{"compound": "Mg2SiO4", "space_group": "Fd-3m", "system": "+3% biaxial strain in the (110) plane", "measured": "unstrained Mg2SiO4 (forsterite, Pnma): band gap = 8.4 eV (single crystal)", "method": "CAM-B3LYP", "theoretical smallest direct gap [eV]": 9.742}
{"compound": "CsSrF3", "space_group": "R-3c, #167", "method": "hybrid DFT (HSE06)", "theoretical smallest direct gap [eV]": 8.493}
{"compound": "In2GaAlN4", "space_group": "R3m, #160", "method": "BLYP", "theoretical smallest direct gap [eV]": 0.617}
{"compound": "Zn4SeS2Te", "space_group": "I-4", "system": "-2% biaxial strain in the (100) plane", "method": "HISS", "theoretical smallest direct gap [eV]": 2.996}
{"compound": "YSc2In2N5", "space_group": "Cm, #8", "system": "(001) in-plane biaxial strain of +3%", "method": "hybrid DFT (HSE06)", "theoretical smallest direct gap [eV]": 2.375}
{"compound": "half-Heusler TaIrSn", "measured": "smallest direct gap = 2.4 eV (powder, diffuse reflectance)", "method": "B3PW91", "theoretical smallest direct gap [eV]": 2.735}
{"compound": "Na2HgTe2", "space_group": "I4/mmm, #139", "method": "hybrid DFT (HSE06)", "theoretical smallest direct gap [eV]": 2.064, "median energy of the optical transitions [eV]": 5.180}
{"compound": "LiGaSSe", "space_group": "I212121, #24", "method": "hybrid DFT (HSE06)", "theoretical smallest direct gap [eV]": 3.658}
{"compound": "ZrPd2O6", "space_group": "P-31m, #162", "system": "-0.5% [1-100] uniaxial strain", "method": "HLE17", "theoretical smallest direct gap [eV]": 1.258}
{"compound": "TaIrGe", "space_group": "F-43m, #216", "method": "hybrid DFT (HSE06)", "theoretical smallest direct gap [eV]": 2.504, "hole mass (harmonic mean over directions) [m_e]": 0.610, "shear modulus (Hill average) [GPa]": 92.98, "Young's modulus (Hill average) [GPa]": 244.6, "elastic constant C11 [GPa]": 312.1, "elastic constant C12 [GPa]": 174.8}
{"compound": "Rb4AgH5", "space_group": "R-3m", "system": "on the lattice of Rb4KH5", "method": "DFT (PBEsol)", "theoretical smallest direct gap [eV]": 1.171}
{"compound": "CsTlBa2Br6", "space_group": "R3", "method": "WC", "theoretical smallest direct gap [eV]": 4.546}
{"compound": "LiIrSe2", "space_group": "R-3m, #166", "system": "+3% biaxial strain in (11-20), no Poisson relaxation", "method": "hybrid DFT (HSE06)", "theoretical smallest direct gap [eV]": 1.852}
{"compound": "CsLiZnTe2", "space_group": "I-4m2", "method": "DFT (LDA)", "theoretical smallest direct gap [eV]": 1.346}
{"compound": "In4GaP4Sb", "space_group": "Imm2", "method": "DFT (PBEsol)", "remark": "doubtful: the gap is so narrow that the bands may be crossed or inverted", "theoretical smallest direct gap [eV]": 0.036}
{"compound": "KSrI3", "space_group": "Cmcm, #63", "method": "WC", "theoretical smallest direct gap [eV]": 3.667}
{"compound": "wurtzite-derived Zn3MoN4", "system": "-3% biaxial strain in (001), no Poisson relaxation", "method": "hybrid DFT (HSE06)", "theoretical smallest direct gap [eV]": 3.587}
{"compound": "open-framework Si (Si24)", "space_group": "Cmcm, #63", "system": "+1.6% [010] uniaxial strain, lateral dimensions fixed", "measured": "unstrained Si (Cmcm): smallest direct gap = 1.39 eV (powder, optical absorption edge)", "method": "BEEF-vdW", "theoretical smallest direct gap [eV]": 0.792}
{"compound": "MgSiO3", "space_group": "Ibam, #72", "measured": "MgSiO3 (enstatite, Pbca): band gap = 8.8 eV (300 K, normal-incidence specular reflectance)", "method": "PBEsol+D3(BJ)", "theoretical smallest direct gap [eV]": 4.793}
{"compound": "InAl3Ga3P4Sb3", "space_group": "Cm, #8", "system": "(001) in-plane biaxial strain of -3%", "method": "DSH", "theoretical smallest direct gap [eV]": 0.851}
{"compound": "Rb2GeSeTe", "space_group": "P21/m, #11", "method": "TASK", "theoretical smallest direct gap [eV]": 1.821}
{"compound": "AlN", "space_group": "P42/mnm, #136", "system": "-1.5% [110] uniaxial strain", "measured": "AlN (F-43m): smallest direct gap = 5.93 eV (film, spectroscopic ellipsometry)", "method": "hybrid DFT (HSE06)", "theoretical smallest direct gap [eV]": 5.296}
{"compound": "CaCdAl8O14", "space_group": "C2, #5", "system": "+0.75% [010] uniaxial strain", "method": "HISS", "theoretical smallest direct gap [eV]": 6.147}
{"compound": "K2NaIrH6", "space_group": "Fm-3m", "method": "DSH", "theoretical smallest direct gap [eV]": 5.925}